First-principles data

Crystal; Symmetry; System; Theory; Remark; Result; measured
Sr₂HfTaO₆; No. 12; -; MACE-MPA-0 (machine-learned potential); without LO-TO splitting; highest optical phonon frequency at Γ 689 cm^-1; -
Pr2PdO4; I4/mmm; on the lattice of Pr2CuO4; PBEsol; -; magnetic moment per atom 0.5 Bohr magnetons per atom; -
NaCoCl₃; No. 63; -; MACE-MPA-0 (machine-learned potential); -; volume per atom 21 Å³/atom; -
ordered Ga₀.₆Al₀.₄P₀.₂As₀.₈; No. 160; -; PBE; -; enthalpy of formation -0.4 eV per atom; -
ordered GaTe₀.₅Se₀.₅; No. 156; (0001)-plane biaxial strain: -0.8%; PET-OMat-S+D3(BJ) (machine-learned potential); -; "energy relative to the unstrained structure 1.034 meV atom⁻¹; half-trace of the in-plane stress tensor (compression negative) -0.780 GPa"; -
PbSiSe2Te; -; sheet; LDA; doubtful; WF 6.1 eV; -
double perovskite Ba₂YNbO₆; -; (111)-plane biaxial strain: +2%; GW (G0W0 from PBE); -; calculated smallest valence-to-conduction band gap at the same k-point 4.245 eV; unstrained Ba2YNbO6 (Fm-3m): band gap 3.8 eV (powder, diffuse reflectance)
ideal β-cristobalite GeO₂; No. 227; -; HSE06@PBE; -; calculated E_g 4.6 eV; GeO2 (rutile, P42/mnm): band gap 4.68 eV (10 K, optical absorption)
Ba3Zr2S7; I4/mmm; -; PBEsol; -; hole effective mass (harmonic mean over directions) 0.761 m_e; -
SiO₂; No. 63; (100)-plane biaxial strain: -0.5%; PBEsol; doubtful; hole effective mass (harmonic mean over directions) 2.011 m_e; -
Zn₂HfSnO₆; No. 146; -; MACE-MPA-0 (machine-learned potential); -; volume per atom 12 Å³/atom; -
CaZrPt₄; No. 216; -; PET-OMat-S (machine-learned potential); without LO-TO splitting; highest optical phonon frequency at Γ 240 cm^-1; -
MnFe₂Ni₅; No. 21; under biaxial strain of +3% in the (001) plane, other dimensions fixed; LDA; -; "N(E) within ~0.2 eV of E_F 0.996 states/eV per atom; spin polarization P close to the Fermi level -43.38 %; highest spin magnetic moment among all atomic sites 2.915 μB"; -
Sr₃ZrTi₂O₉; No. 123; -; PBEsol; -; volume per atom 13 Å³/atom; -
ordered Ge₀.₂₅Sn₀.₇₅O₂; No. 12; -; MACE-MPA-0 (machine-learned potential); -; "G_Hill 93.10 GPa; E_VRH 238.6 GPa; Hill-averaged Poisson ratio 0.281; longitudinal sound speed in the polycrystalline material 6.844 km/s; polycrystalline shear wave velocity 3.777 km/s; Θ_D (elastic) 550.3 K"; -
PtPdNi₂Si₄; No. 6; (010)-plane biaxial strain: +1.6%; PBEsol; -; "lattice parameter a 5.428 Å; lattice constant b 3.356 Å; c 5.880 Å; crystallographic density D_x 8.234 g cm⁻³; mean NN distance 2.330 Å; minimum first-shell coordination distance d_min of Si 2.303 Å"; -
CoPt₂PdSi₄; No. 6; -; PBE; -; N(E) within ~0.2 eV of E_F 0.299 states/eV per atom; -
CaF2-type CoSi₂; -; -3% uniaxial deformation along [111]; WC; -; "N(E) within ~0.2 eV of E_F 0.342 states/eV per atom; mean Fermi velocity ⟨v_F⟩ 7.352 10⁵ m/s; uniaxial tensile stress (negative in compression) -7.831 GPa"; -
Ge₉Si₅; No. 160; -; PBEsol; -; "lattice parameter a 3.944 Å; c 67.55 Å; crystallographic density D_x 4.346 g cm⁻³; mean NN distance 2.401 Å; minimum first-shell coordination distance d_min of Si 2.343 Å; largest Si–ligand distance in the first coordination shell 2.410 Å"; -
CeHf3Si4; Pm; -1% uniaxial strain along [100]; r2SCAN; -; "energy relative to the unstrained structure 1.344 meV atom⁻¹; uniaxial tensile stress (negative in compression) -2.273 GPa"; -
CsPbI₃; No. 127; (001)-plane biaxial strain: +2%; PBE; -; "hole effective mass (harmonic mean over directions) 0.229 m_e; energy relative to the unstrained structure 3.172 meV atom⁻¹; half-trace of the in-plane stress tensor (compression negative) 0.493 GPa"; -
PtZnSn₂; No. 164; -; SevenNet-0 (machine-learned potential); -; K_0 69 GPa; -
ordered Cs₀.₆Rb₀.₄Cl; No. 123; -; PBE; -; volume per atom 35 Å³/atom; -
ScGeBi₃Se₇; No. 156; [0001]–[112̄0] shear strain: +5.4%; LDA; -; calculated E_g 0.6 eV; -